## Mo2InC (R3m)
PET-MAD-S 1.6 (machine-learned potential) results
mean atomic volume: 14.7 Å^3/atom

## Cr3Si-type V3Ge
PET-OMat-S (machine-learned potential) results
mean atomic volume: 13.5 Å^3/atom
observed: volume = 13.61 Å³/atom (diffraction)

## YAlSe3 (P3m1)
MACE-MPA-0+D3(BJ) (machine-learned potential) results
mean atomic volume: 26.4 Å^3/atom

## Ag2CdZrTe4 (I-42m)
HSE results
mean atomic volume: 34.2 Å^3/atom